r²SCAN gives Hf3NbO8 (space group Pm-3m) (under biaxial strain of -1.5% in the (001) plane) (remark: doubtful: the average over energy may be far from the value at the Fermi level itself, and can even change the other way) a near-Fermi-level density of states (DOS, window half-width ≈ 0.4 eV) of 0.327 states/eV per atom.
DFT-LDA gives Ta6CN2 (space group P312) (+1.2% uniaxial strain parallel to [0001]) a calculated E_gap of 0.00 eV.
GGA-PBE predicts that Sc2InN3 (space group P-3m1) has a calculated E_g (direct) of 2.115 eV.
GW (G0W0 from PBE) gives cubic Rb2Se (under 2 GPa pressure) a calculated E_gap of 3.52 eV.
DFT-LDA predicts that In (space group P63/mmc) (remark: doubtful) has a near-Fermi-level density of states (DOS, window half-width ≈ 0.2 eV) of 0.416 states/eV per atom and an average Fermi velocity of 12.80 10⁵ m/s.
GGA-PBEsol predicts that Fe2CoNi2 (space group R-3m) (under biaxial strain of -0.75% in the (0001) plane) has a near-Fermi-level density of states (DOS, window half-width ≈ 0.2 eV) of 1.179 states/eV per atom, a DOS spin polarization near E_F of -46.11 %, a largest single-site spin moment (m_max) of 2.337 μB, an E_strained − E_unstrained of 2.052 meV per atom and an average in-plane normal stress (+ tensile, − compressive) of -3.356 GPa.
GGA-PBE predicts that MnWF6 (space group R-3) (-1.6% biaxial strain in the (0001) plane) has a net magnetization of 0.38 μ_B/atom.
GGA-PBE gives Ni3Zn3Sn2 (space group Pmm2) a volume per atom of 15.1 Å³ per atom.
SevenNet-0 (machine-learned potential) gives NaH (space group Fm-3m) (+0.5% biaxial strain in the (001) plane) a volume per atom of 14.1 Å³ per atom. In experiments on unstrained NaH (Fm-3m), the volume is 14.53 Å³/atom (diffraction).
GGA-PBEsol predicts that Pd2GeSi (space group P21) has a mean distance d_avg of the 13 nearest atoms from the Pd site of 2.846 Å.
rev-vdW-DF2 gives BN (space group P-6m2) a unit-cell edge length a of 2.511 Å, a lattice constant c of 6.477 Å, a density of 2.331 g/cm^3, a mean distance to the closest neighbouring atom of 1.449 Å, a shortest N–neighbor distance in the first coordination shell of 1.449 Å and a maximum first-shell N–neighbour separation r_max of 1.449 Å. Measurements on it find a = 2.504, c = 6.661 Å (α, hexagonal). Measurements on BN (cubic, F-43m) find a density of 3.49 g/cm³ (polycrystal, compact pressed at 2440 C, no residual graphitic BN, water immersion).
PET-OMat-S (machine-learned potential) gives YHg (space group Pm-3m) a VRH shear modulus G of 26.20 GPa, a Young's modulus E in the Hill approximation of 68.97 GPa, an elastic stiffness constant C11 of 87.29 GPa, an elastic stiffness constant C12 of 50.32 GPa, an elastic stiffness constant C44 of 33.10 GPa and a ν_VRH of 0.317.
PBE+U gives Eu5Ga2B8 (space group P4/mbm) a calculated band gap on the k-point mesh, which may exceed the true gap (0 if below 0.1 eV) of 0.00 eV.
PBE+U predicts that Ca2CrNiO5 (space group Ima2) has a net magnetization of 0.44 μ_B/atom.
GGA-PBEsol predicts that Pb2TiSnO6 (space group Pmm2) (under 2 GPa pressure) has a reciprocal of the direction-averaged inverse hole effective mass of 0.548 m₀.
GGA-PBEsol predicts that Ga3N2As (space group P3m1) has a volume per atom of 14.6 Å³ per atom.
r²SCAN predicts that Mo2GaC MAX phase (-2.4% uniaxial strain parallel to [1-100]) has a calculated E_gap of 0.00 eV. In experiments on unstrained Mo2GaC (MAX phase, P63/mmc), the band gap is 0 eV (a metal, no gap).
HSE predicts that ZnGeN2 (space group R3m) (at 12 GPa) has a calculated E_gap of 0.72 eV. In experiments on ZnGeN2 (orthorhombic, Pna21) at ambient pressure, the band gap is 3.3 eV (direct).
r²SCAN gives Ba2SrSeO6 (space group R-3) (keeping the Ba2SrTeO6 lattice) (remark: doubtful) a reciprocal of the direction-averaged inverse hole effective mass of 2.204 m₀.
PBE+D3(BJ) gives beta-tridymite SiO2 (space group P63/mmc) a volume per atom of 17.2 Å³ per atom. Experimentally, SiO2 (P63/mmc) has a volume of 15.23 Å³/atom (diffraction).
SevenNet-0 (machine-learned potential) gives MnFeNi2 (space group Pmmm) ((001) in-plane biaxial strain of +2.4%, no out-of-plane cell relaxation) (remark: not the ground state) an E_strained − E_unstrained of 11.69 meV per atom and an average in-plane normal stress (+ tensile, − compressive) of 6.380 GPa.
GLLB-SC gives HfTiI8 (space group P2) a calculated E_gap of 1.75 eV.
r²SCAN predicts that TiTaRu2 (space group Fm-3m) (under 12 GPa pressure) (remark: without LO-TO splitting) has a top zone-centre optical mode of 243 cm-1.
GGA-PBEsol gives HgZn4S5 (space group R3m) a calculated E_gap of 0.86 eV.